InGaSeTe [Pm] by PBE+D3(BJ) -> a 7.030 Å, b-axis lattice constant 4.044 Å, unit cell dimension c 8.607 Å, calculated density 5.513 g/cm3, average nearest-neighbor distance 2.587 Å, lattice angle β of the conventional cell 105.7 deg
(11-20)-oriented In3AsSb2 surface [P3m1], 4.5 Å film by PBE -> ionisation energy 4.92 eV
(100)-oriented GeSc2Te4 surface [I-4m2], 5.8 Å film by PBEsol -> conduction band minimum below the vacuum level 4.30 eV
2H beta-GaSe, nanosheet, 1 layer by PBE0@PBE -> theoretical band-gap energy 3.57 eV [experiment: GaSe (P63/mmc): band gap = 3.5 eV (film, doped, 1 layer, 77 K, scanning tunnelling spectroscopy)]
(11-20)-oriented ordered In0.6Al0.4P surface [R3m], 6.1 Å film by PBEsol -> conduction band minimum below the vacuum level 4.77 eV
ordered CoAs0.5Sb0.5 [Cm] by PBEsol -> ΔHf -0.25 eV/atom
stannite-type Cu2ZnGeTe4, Al(Zn) defect, 1 in 4 by r2SCAN -> a 6.060 Å, unit cell dimension c 11.97 Å, average bond length at the dopant site (4 nearest neighbors) 2.646 Å, per-atom volume change ΔV/V0 0.964 %
(110)-oriented ordered Zr0.5Ti0.5N surface [P4/mmm], 8.9 Å film by PBE -> vacuum work function 2.30 eV
Cs2SiF6 [Fm-3m] by r2SCAN+rVV10 -> average electron effective mass 0.52 m₀
TiReS4, Bi(Re) defect in a sheet, under -0.75% of biaxial strain in its plane, 25% Bi by PBEsol (remark: doubtful) -> vacuum work function 5.81 eV
CdHgZn2Se2S2 [Pm] by LDA -> excess enthalpy over a mechanical mixture of Pm CdHgZn2S4 and Pm CdHgZn2Se4 7.049 meV/atom
GeSiN2O [Cm], neutral Cu interstitial, 30-atom cell, from the pure elements by PBEsol (remark: doubtful: it includes the strain energy of another functional's geometry) -> E_form 2.93 eV